Simulation summary

Ta2Mo2O11 in R-3m was studied in r2SCAN+rVV10, where its heat of formation equals -2.56 eV atom⁻¹.
cubic Laves phase LaAl2 in Fd-3m was studied in PBEsol, where its lowest principal resistivity ρ_min at room temperature (phonon scattering only) equals 48.93 micro-ohm cm, its maximum-to-minimum directional resistivity ratio equals 1.00, its ρ_ph(77 K) from Ziman's resistivity formula equals 8.12 micro-ohm cm, its phonon-limited TCR at room temperature equals 0.36 % per K, its Drude transport lifetime τ_tr at room temperature equals 7.2 fs and its plasma frequency (PBEsol) equals 3.73 eV.
SrZnPH in P4/nmm was studied in HSE06, where its atomic volume equals 18.0 Å^3/atom.
Within r2SCAN, ordered MnSb0.5As0.5 in P-6m2 is found to have a heat of formation of -0.30 eV atom⁻¹.
Within r2SCAN+D4, MoO3·H2O in P21 is found to have an atomic volume of 10.4 Å^3/atom.
Within Boltzmann equation in PET-MAD, on a structure that the potential relaxed and DFT didn't, Ra3SnS in Pnma (temperature: 300) is found to have a relative weight of the Wigner coherence term in κ_lat at room temperature (BTE with an ML interatomic potential) of 19 %, a four-phonon scattering fraction for heat-carrying phonons at room temperature (BTE, MLIP) of 18 % and a phonon mean-free-path at a normalised accumulated thermal conductivity of 0.5 at room temperature (Peierls–Boltzmann equation, ML interatomic potential) of 18.8 nm.
ThNCl in P4/nmm was studied in r2SCAN (remark: without LO-TO splitting), where its highest-frequency Γ mode without LO–TO splitting equals 571 cm^-1.
Within isotropic Eliashberg theory in PBEsol, SrOs2P2 in I4/mmm is found to have an isotropic Eliashberg T_c of 0.5 K.
Within r2SCAN, LaVN3 in P1 is found to have a magnetization M of 0.00 μB/atom.
In the lab, LaN (Fm-3m) shows a volume of 18.30 Å³/atom (diffraction). LaN in Cmcm was studied in r2SCAN, where its atomic volume equals 19.7 Å^3/atom.
Within r2SCAN+rVV10, RbInSi2S6 in P32 is found to have a highest value of the Brillouin figure n⁷p²/(ρv) of 872.5 10⁻⁹ m² s/kg, an orientation-averaged dn/dp of 32.21 10⁻³ per GPa, a largest stress-optical coefficient of 18.7 per TPa and a highest AO figure of merit for longitudinal acoustic waves of 23.98 10⁻¹⁵ s³/kg.
Within r2SCAN, Li2BaPb in F-43m is found to have a mass per unit volume of 4.88 g/cm3, an energy above the lowest-energy combination of other phases of 175 meV per atom and a cohesive energy of the solid of 2.36 eV atom⁻¹.